LiCuAg2Cl4 (lithium copper silver chloride) (space group Amm2, No. 38) / GFN1-xTB (tight binding) / configurational energy (I-42m ordering taken as zero) -1.738 meV per atom
CdB2GeO6 (space group R-3) / DFT-r2SCAN / formation energy -2.17 eV atom⁻¹
ordered Zn0.75Hg0.25Se (space group Fmm2, No. 42), Amm2 ordering / DFT-PBEsol / formation energy -0.54 eV atom⁻¹
CrRhAs (chromium rhodium arsenide) (space group P-62m, No. 189), magnetic ordering: UUD / SOGGA11 / net magnetization 0.39 μB per atom
Ru2Si (space group P-62m) / TM / mean atomic volume 13.0 Å^3/atom
LiAuH2 (lithium gold hydride) (space group R-3m, No. 166) / DFT-PBEsol (remark: without LO-TO splitting) / highest-frequency Γ mode without LO–TO splitting 2005 cm^-1
LiMnIrO6 (lithium manganese iridium oxide) (space group P-31m, No. 162) / DFT-PBEsol / formation energy -1.15 eV atom⁻¹
AgRhGeS4 (space group Imma, No. 74) / WC (remark: doubtful) / conduction-band effective mass 0.32 m₀
C4H3As3 (space group Pc, No. 7) / HSE06+D3 / mean atomic volume 18.1 Å^3/atom
CsCl-type LaIn / HSEsol+SOC / DOS near EF (about ±0.2 eV) 0.313 states/eV per atom / mean carrier speed at the Fermi energy 5.132 10⁵ m/s / polycrystalline shear modulus in the Voigt-Reuss-Hill approximation 26.44 GPa / Young's modulus E in the Hill approximation 68.49 GPa / elastic stiffness coefficient c11 70.23 GPa / elastic stiffness coefficient c12 48.37 GPa
AuCu2Sn3 intermetallic (space group P63/mmc, No. 194) / DFT-r2SCAN / lattice constant a 4.211 Å / lattice parameter c 15.64 Å / theoretical density 9.407 g/cc / mean nearest-neighbour (NN) spacing 2.628 Å
BaSr2CaSb2O (space group I4mm, No. 107) / SCAN0 / calculated minimum vertical band gap 2.378 eV
PtF4 (space group I41md), -0.75% uniaxial strain along [110] / DFT-PBEsol / mean atomic volume 12.9 Å^3/atom [experiment: unstrained PtF4 (Fdd2): volume 12.71 Å³/atom (293 K, diffraction)]
Hf3VCo4 intermetallic (space group P4/mmm, No. 123) / HISS / calculated band-gap energy 0.00 eV
Ru2Pt intermetallic (space group P-3m1, No. 164), 20 GPa / BEEF-vdW / DOS near EF (about ±0.2 eV) 1.129 states/eV per atom / spin polarisation of the electronic states near the Fermi level -10.63 % / largest atomic spin magnetic moment 1.272 Bohr magnetons
TiCrAs2 (space group Pmc21), on the lattice of TiMoAs2 / DFT-HSE06 / calculated band-gap energy 0.00 eV
TiMnPdCd intermetallic (space group Pmmm, No. 47) / PET-OMat-S (machine-learned potential) (remark: doubtful: it relaxed to a cell whose proportions differ from the given one's by over 8%) / frequency of the lowest Γ-point optical mode (negative values denote imaginary frequencies) 71.15 cm^-1
C18H16Cl2N4O2Se2 (space group P-1) / HSE06+D3 / calculated band-gap energy 3.03 eV
HfSeTe (space group I212121, No. 24) / DFT-r2SCAN / formation energy -0.92 eV atom⁻¹
Ni2Co3Pd2 (space group C2/m) / HSE12s / calculated band-gap energy 0.00 eV
In2Se (diindium selenide) (space group P-3m1, No. 164) / DFT-r2SCAN / lattice constant a 4.177 Å / lattice parameter c 5.486 Å / theoretical density 6.184 g/cc / mean nearest-neighbour (NN) spacing 2.954 Å [experiment: In2Se (phase not stated): density 6.17 g/cm³]
Rb2PuO2Cl4 (space group C2/m) / DFT-HSE06 / calculated band-gap energy 2.83 eV
Sr2FeIr4Ge3 (space group P-4m2), +0.75% uniaxial strain along [110] / PET-OMat-S (machine-learned potential) / mean atomic volume 19.0 Å^3/atom
CH7N7O4 (space group Pc, No. 7) / r²SCAN+D3(BJ) (remark: doubtful) / hole effective mass (harmonic mean over directions) 4.676 m₀
Mo2TiVSe8 (molybdenum titanium vanadium selenide) (space group Pmm2, No. 25) / HSE06+D3(BJ) / net magnetization 0.07 μB per atom
ordered Ge0.875Si0.125 (space group P-43m, No. 215) / optB88-vdW (remark: doubtful: the gap is so narrow that the bands may be crossed or inverted) / calculated minimum vertical band gap 0.073 eV
Sb4AlN3As2 (space group Cm, No. 8) / HLE17 / DOS near EF (about ±0.2 eV) 0.125 states/eV per atom
TiWSe4 (titanium tungsten selenide) (space group P2/m, No. 10), constrained to the HfWSe4 lattice / DFT (LDA) / calculated band-gap energy 0.00 eV
Sc4CP2 (space group I4/mmm, No. 139) / DFT-PBEsol / incompressibility 106 GPa
Ni6InGaN (nickel indium gallium nitride) (space group P4/nmm, No. 129) / LAK (remark: doubtful: it includes the strain energy of another functional's geometry) / configurational energy (F-43m ordering taken as zero) -19.68 meV per atom
CaCoRuGe2 (calcium cobalt ruthenium germanide) (space group I-4m2, No. 119) / DFT-r2SCAN / DOS near EF (about ±0.2 eV) 0.548 states/eV per atom
HfSnPt2S8 (hafnium tin platinum sulfide) (space group P2/m, No. 10) / HSE06@PBE / calculated minimum vertical band gap 1.955 eV